DFT results

GeCO4 (space group I-4)
functional: PBEsol
optical absorption threshold at 10 per micron: 5.374 eV
spectral reflectance at 589 nm: 8.953 %
RI at 589 nm: 1.854
absorption index k at 589 nm: 0.000
lowest zone-center optical phonon frequency (negative if imaginary): 196.7 1/cm
relative permittivity ε_r (electronic contribution, averaged over directions): 3.110

Cd2SbPO6 (space group Cmcm, #63)
functional: PBEsol
average volume per atom: 14.4 Å3/atom

silver (space group Im-3m, #229)
functional: PET-OMat-S (machine-learned potential)
average volume per atom: 17.9 Å3/atom
measured: Ag (Fm-3m): volume = 16.87 Å³/atom (diffraction)

CoPd4In5 (space group P4/mmm, #123)
functional: PBEsol
crystal density: 10.57 g cm⁻³
mean distance to the closest neighbouring atom: 2.775 angstrom
length of lattice vector a: 3.177 angstrom
unit-cell parameter c: 16.48 angstrom
mean distance between the In site and its first-shell neighbors: 2.877 angstrom

Bi2YS4I (space group C2/m)
functional: r²SCAN
remark: doubtful: it relaxed to a cell whose proportions differ from the given one's by over 8%
average volume per atom: 27.8 Å3/atom

Hg5Sn2S7 (space group C2/m, #12), at 2 GPa
functional: PBEsol
spectral reflectance at 589 nm: 37.02 %
RI at 589 nm: 3.096
absorption index k at 589 nm: 1.699
RI at 193 nm: 1.165
absorption index k at 193 nm: 1.742

NaICl2 (space group P6_3/mmc, #194)
functional: HSE06
calculated minimum vertical band gap: 2.655 eV
m_h* (harmonic average over directions): 1.344 mₑ

C2H6Cl5TaTe (space group Cmc2_1, #36), at 4 GPa
functional: r²SCAN+D3(BJ)
m_h* (harmonic average over directions): 1.282 mₑ

V2CoMg (space group F-43m)
functional: PET-OMat-S (machine-learned potential)
formation energy from the elements: 0.25 eV/atom

CsNaZnS2 (space group C2/c, #15)
functional: HSE06
calculated band gap: 3.54 eV

IrPd2AgO6 (space group R3)
functional: SevenNet-0 (machine-learned potential)
shear modulus (VRH average): 22.99 GPa
E_Hill: 65.07 GPa
C11: 194.6 GPa
C12: 142.1 GPa
C13: 104.7 GPa
C33: 126.1 GPa

Ru3Co2Rh3 (space group Pmm2, #25), +3% shear strain between [010] and [001]
functional: r²SCAN
magnetic moment per atom: 0.60 μB/atom

Fe12Al3Ga (space group Imm2, #44), no spin
functional: r²SCAN
calculated band gap: 0.00 eV

BaPd2 (space group P6/mmm, #191)
functional: PBEsol
lowest zone-center optical phonon frequency (negative if imaginary): 71.82 1/cm

Al2PAs (space group Pmn2_1, #31), -1.2% uniaxial strain along [010]
functional: OFR2
m_h* (harmonic average over directions): 0.410 mₑ

CrPt3Se8 (space group C2/m)
functional: PBEsol+SOC
magnetic moment per atom: 0.23 μB/atom

MgHfPtZn (space group P42/mmc)
functional: PBEsol
average volume per atom: 16.8 Å3/atom

Ga3Te4 (space group C2/m, #12)
functional: rMS-RPBEl
DOS near E_F (about ±0.2 eV): 0.241 states/eV per atom

Cu2PtNiAl4 (space group Imma, #74)
functional: r²SCAN+rVV10
average volume per atom: 12.9 Å3/atom

C24H22N2O4 (space group P-1, #2)
functional: HSE06+D3(BJ)
average volume per atom: 9.2 Å3/atom
measured: volume = 9.49 Å³/atom (293 K, diffraction)

HfZr2Pt4As4 (space group I-42m)
functional: r²SCAN
m_h* (harmonic average over directions): 0.262 mₑ

C4Cl4S3 (space group P-1, #2)
functional: PBE0
calculated minimum vertical band gap: 4.046 eV

Li2SiSeO6 (space group R3, #146)
functional: r²SCAN
formation energy from the elements: -1.86 eV/atom

Cd2Zn4S2TeSe3 (space group Cm, #8)
functional: r²SCAN
average volume per atom: 24.5 Å3/atom